Computed values

With G0W0 with spin-orbit coupling, we obtain for As1 Ba2 Cl1 (space group I4₁/amd, no. 141) a calculated band gap of 1.50 eV. Calculations on H1 Li5 (space group I4/mmm, no. 139) with r2SCAN yield a calculated band gap of 0.00 eV. Calculations on Ce1 Li2 S3 (space group Cmmm, no. 65) with r2SCAN+rVV10 yield a calculated band gap of 1.14 eV. With r2SCAN+rVV10, we obtain for Ba3 N2 O3 W1 (space group Cc, no. 9) a calculated band gap of 2.84 eV. With r2SCAN+rVV10, we obtain for Hf(CN2)2 (space group Pn-3m) a calculated band gap of 3.37 eV. Experimentally, KLaS2 (R-3m) has a band gap of 3.82 eV (doped, band edge in photoluminescence excitation). Calculations on KLaS2 (space group R-3m) with HSE06 yield a calculated band gap of 3.49 eV. Calculations on Ge1 Pb1 Se2 (space group R3̄m, no. 166) with HSE06 yield a calculated band gap of 0.41 eV. With HSE06, we obtain for sodium scandium tetrafluoride (space group Cc, no. 9) a calculated band gap of 8.48 eV.